DFT results

Hf₂CSi (Pmn2₁) was studied in DFT-PBEsol, where its unit cell dimension a equals 3.198 Å, its lattice constant b equals 7.077 Å, its unit-cell edge length c equals 5.453 Å, its calculated density equals 10.69 g/cc, its average nearest-neighbour interatomic distance equals 2.348 Å and its separation of the closest pair of atoms equals 2.208 Å.
N at the O position (N_O) (site 6 of 6) in ordered Hf₀.₂₅Zr₀.₇₅O₂ (Pmm2) (1 in 16) was studied in DFT-PBE, where its unit cell dimension a equals 3.660 Å, its lattice constant b equals 7.244 Å, its unit-cell edge length c equals 5.233 Å, its average bond length at the dopant site (2 nearest neighbors) equals 2.085 Å and its relative change in volume per atom equals 0.623 %.
O3-NaCoO2 (R-3m) was studied in DFT-PBEsol, where its unit cell dimension a equals 2.890 Å and its unit-cell edge length c equals 15.44 Å. Experimentally, it has a = 2.888, c = 15.599 Å (rhombohedral layered, 300 K, hexagonal setting, powder XRD).
I at the Te position (I_Te) (next to 3 Pt) in HfPt₃Se₄Te₄ (P3) (1 in 12) was studied in r2SCAN+D3(BJ), where its unit cell dimension a equals 7.680 Å.
ScAgSn (P31m) was studied in DFT-r2SCAN, where its unit cell dimension a equals 7.159 Å and its unit-cell edge length c equals 4.320 Å.
Cu at the Ir position (Cu_Ir) in cubic Laves phase LaIr₂ (6.25% Cu) was studied in DFT-PBE, where its unit cell dimension a equals 7.728 Å, its average bond length at the dopant site (6 nearest neighbors) equals 2.714 Å and its relative change in volume per atom equals -0.422 %.
Mg substituting for Ca in CaNiH3 (Pm-3m) (1 in 8) was studied in DFT-PBEsol, where its unit cell dimension a equals 3.460 Å, its average bond length at the dopant site (12 nearest neighbors) equals 2.461 Å and its relative change in volume per atom equals -1.881 %.
Within DFT-PBE, rhombohedral perovskite potassium metaniobate is found to have a unit cell dimension a of 5.735 Å, a unit-cell edge length c of 7.060 Å, a calculated density of 4.459 g/cc, an average nearest-neighbour interatomic distance of 2.071 Å and an avg. distance from Nb to its 3 NNs of 1.893 Å. When KNbO3 (perovskite type) is measured, the density is 4.62 g/cm³ (X-ray cell volume).
Within DFT-PBEsol, ordered Si₀.₅Ge₀.₅ (P1) is found to have a unit cell dimension a of 3.932 Å, a lattice constant b of 5.554 Å and a unit-cell edge length c of 10.39 Å.
Within DFT-r2SCAN, Ti3Co3GeSi2 (P-62m) is found to have a unit cell dimension a of 5.999 Å and a unit-cell edge length c of 3.757 Å.
Within DFT-PBEsol, TiZnTe4 (P2/m) is found to have a unit cell dimension a of 5.807 Å, a lattice constant b of 3.816 Å, a unit-cell edge length c of 7.400 Å, a calculated density of 6.363 g/cc, an average nearest-neighbour interatomic distance of 2.715 Å and a lattice angle β of the conventional cell of 97.06 deg.
Within DFT-PBEsol, WGeSi (I4mm) is found to have a unit cell dimension a of 3.254 Å and a unit-cell edge length c of 8.002 Å.
Within DFT-r2SCAN, ordered Mg₀.₂Zn₀.₈O (Imm2) is found to have a unit cell dimension a of 3.226 Å, a lattice constant b of 16.10 Å, a unit-cell edge length c of 4.542 Å, a calculated density of 5.149 g/cc, an average nearest-neighbour interatomic distance of 1.967 Å and an avg. distance from O to its 4 NNs of 1.972 Å.
Within DFT-PBE, silicon(IV) oxide (Cc) is found to have a unit cell dimension a of 5.103 Å, a lattice constant b of 8.780 Å, a unit-cell edge length c of 8.417 Å, a calculated density of 2.117 g/cc, an average nearest-neighbour interatomic distance of 1.622 Å and a lattice angle β of the conventional cell of 91.42 deg. Measurements on SiO2 (Cc) find a = 18.54, b = 4.99, c = 23.83 Å (X-ray diffraction, on the paper's own axes) and a density of 2.26 g/cm³ (low tridymite (monoclinic)).
Within DFT-r2SCAN, Sn at the Al position (Sn_Al) (site 2 of 2) in InAl₂N₃ (Cmc2₁) (1 in 8) is found to have a unit cell dimension a of 3.265 Å, a lattice constant b of 17.45 Å, a unit-cell edge length c of 5.242 Å, an average bond length at the dopant site (4 nearest neighbors) of 2.078 Å and a relative change in volume per atom of 4.527 %.
Within DFT-r2SCAN, lithium iodate (P3) is found to have a unit cell dimension a of 5.457 Å and a unit-cell edge length c of 5.104 Å.
In₂NSb (R3m) was studied in DFT-PBEsol, where its unit cell dimension a equals 3.873 Å, its unit-cell edge length c equals 21.60 Å, its calculated density equals 6.486 g/cc, its average nearest-neighbour interatomic distance equals 2.338 Å and its separation of the closest pair of atoms equals 2.145 Å.
An atomically thin sheet of ordered InS₀.₅Se₀.₅ was studied in DFT-PBE, where its unit cell dimension a equals 4.001 Å, its average nearest-neighbour interatomic distance equals 2.617 Å, its thickness d from the bottommost to the topmost atom equals 5.279 Å and its avg. distance from S to its 3 NNs equals 2.572 Å.
Within DFT-r2SCAN, Nb at the Ti position (Nb_Ti) in HfZr₂TiSi₄ (Pm) (1 in 4) is found to have a unit cell dimension a of 5.227 Å, a lattice constant b of 3.747 Å, a unit-cell edge length c of 6.866 Å, an average bond length at the dopant site (7 nearest neighbors) of 2.720 Å and a relative change in volume per atom of 0.050 %.
W at the Nb position (W_Nb) in NbSnS₃Se (P3m1) (1 in 4) was studied in PBE+D3(BJ), where its unit cell dimension a equals 3.556 Å, its unit-cell edge length c equals 11.60 Å, its average bond length at the dopant site (6 nearest neighbors) equals 2.491 Å and its relative change in volume per atom equals 0.423 %.
ordered Mg₀.₅Zn₀.₅O (P3m1) was studied in DFT-PBEsol, where its unit cell dimension a equals 3.227 Å and its unit-cell edge length c equals 15.76 Å.
Within DFT-PBEsol, Li₃Ti₈O₁₆ (P4̄m2) is found to have a unit cell dimension a of 5.909 Å and a unit-cell edge length c of 8.353 Å.
Within DFT-PBEsol, Fe at the Cu position (Fe_Cu) (next to 8 Al, 5 Cu and 1 Ir) in IrCu₅Al₆ (Pmmm) (1 in 10) is found to have a unit cell dimension a of 2.944 Å, a lattice constant b of 5.924 Å, a unit-cell edge length c of 8.828 Å, an average bond length at the dopant site (14 nearest neighbors) of 2.691 Å and a relative change in volume per atom of -1.042 %.
Ga substituting for Si (site 4 of 4) in HfSi2N4 (Pm) (25% Ga) was studied in DFT (LDA), where its unit cell dimension a equals 7.688 Å, its lattice constant b equals 3.046 Å, its unit-cell edge length c equals 7.671 Å, its average bond length at the dopant site (4 nearest neighbors) equals 1.918 Å and its relative change in volume per atom equals 2.344 %.
silver plumbite (C2/c) was studied in DFT-PBE, where its unit cell dimension a equals 8.798 Å, its lattice constant b equals 9.130 Å, its unit-cell edge length c equals 6.238 Å and its lattice angle β of the conventional cell equals 131.8 deg. When Ag2PbO2 (C2/c) is measured, b = 8.704 Å (crystal structure refinement, on the paper's own axes).
Si at the Ga position (Si_Ga) (site 3 of 4) in ordered GaSe₀.₇₅S₀.₂₅ (P3m1) (6.25% Si) was studied in r2SCAN+D3(BJ), where its unit cell dimension a equals 3.713 Å, its unit-cell edge length c equals 15.81 Å, its average bond length at the dopant site (4 nearest neighbors) equals 2.377 Å and its relative change in volume per atom equals -0.557 %.
Within DFT-PBE, AuNiSb₂ (P3̄m1) is found to have a unit cell dimension a of 4.212 Å, a unit-cell edge length c of 5.440 Å, a calculated density of 9.919 g/cc, an average nearest-neighbour interatomic distance of 2.686 Å and a separation of the closest pair of atoms of 2.675 Å.
Within DFT-PBEsol, Fe3Co4 (I4mm) is found to have a unit cell dimension a of 2.778 Å and a unit-cell edge length c of 19.67 Å.
C substituting for N (site 5 of 8) in In3Ga2Al3N8 (Pm) (6.25% C) was studied in DFT-r2SCAN, where its unit cell dimension a equals 5.765 Å, its lattice constant b equals 3.298 Å, its unit-cell edge length c equals 10.60 Å, its average bond length at the dopant site (4 nearest neighbors) equals 2.035 Å and its relative change in volume per atom equals 1.076 %.
Within DFT-PBEsol, Cl substituting for O (site 2 of 3) in BaTa2O6 (Pbam) (8.33% Cl) is found to have a unit cell dimension a of 6.133 Å, a lattice constant b of 11.14 Å, a unit-cell edge length c of 3.936 Å, an average bond length at the dopant site (2 nearest neighbors) of 2.556 Å and a relative change in volume per atom of 8.143 %.
Within DFT-PBE, N at the O position (N_O) in rhombohedral barium metatitanate (R3m) (8.33% N) is found to have a unit cell dimension a of 5.752 Å, a unit-cell edge length c of 7.100 Å, a ⟨dNN⟩ at the dopant site of 2.017 Å and a relative change in volume per atom of 0.663 %.
Within DFT-PBEsol, WMoO₅ (Amm2) is found to have a unit cell dimension a of 3.786 Å, a lattice constant b of 3.735 Å, a unit-cell edge length c of 12.97 Å, a calculated density of 6.515 g/cc, an average nearest-neighbour interatomic distance of 1.897 Å and a separation of the closest pair of atoms of 1.840 Å.